Computed values

| compound | space group | theory | volume per atom [Å³/atom] | measured |
|---|---|---|---|---|
| Pb2Si3Ge5 | R3m | PET-OMAD-S (machine-learned potential) | 25.0 | - |
| L12 Pt3Pb | Pm-3m | MS-B86bl | 16.8 | volume = 16.71 Å³/atom (diffraction) |